DFT results

formula  space group  system  functional  remark  result  lab value
KSrRhH6  F-43m  -  HSE06  -  calculated max. energy gap near E_F 4.409 eV; calculated energy of the lowest unoccupied state relative to the highest occupied state 4.409 eV  -
SrNb2O6  C2/m  Cl substituting for O (site 1 of 3), 1 in 18  HSE06  -  calculated max. energy gap near E_F 3.504 eV; calculated energy of the lowest unoccupied state relative to the highest occupied state 1.688 eV; net spin magnetization integrated over the cell 1 μB; maximum local spin moment 0.764 μB  undoped SrNb2O6 (P21/c): band gap 4.18 eV (powder, UV-vis diffuse reflectance absorption edge)
ScAlO₃ perovskite  -  As_Al center, 1 in every 8 substituted  HSE06  -  calculated max. energy gap near E_F 4.012 eV; calculated energy of the lowest unoccupied state relative to the highest occupied state 4.012 eV  -
Zn₂Mo₃O₈  P6₃mc  -  HSEsol+SOC  doubtful: this method may have relaxed the cell to another structure than the given one  calculated max. energy gap near E_F 1.684 eV; calculated energy of the lowest unoccupied state relative to the highest occupied state 1.684 eV  band gap 1.75 eV (polar hexagonal A2Mo3O8 (kamiokite type), single crystal, optical transmittance)
Cd₅STe₄  I4̄m2  I_S center, 1 in every 5 substituted  HSE06  -  calculated max. energy gap near E_F 1.349 eV; calculated energy of the lowest unoccupied state relative to the highest occupied state 0.000 eV  -
Ag2Bi2O2SSe  P4mm  -  HSE06+D3(BJ)  -  calculated max. energy gap near E_F 1.213 eV; calculated energy of the lowest unoccupied state relative to the highest occupied state 1.213 eV  -
orthorhombic BeSiN2  Pna21  Pt substituting for Be, 1 in 8  LDA  doubtful: the moment doesn't fit the electron count, so bands are partly filled on this k-mesh  calculated max. energy gap near E_F 2.949 eV; calculated energy of the lowest unoccupied state relative to the highest occupied state 0.000 eV  -
Ba₂SeH₂  P3̄m1  neutral Hᵢ center, supercell of 30 atoms  vdW-DF-C09  -  calculated max. energy gap near E_F 2.552 eV; calculated energy of the lowest unoccupied state relative to the highest occupied state 0.000 eV  -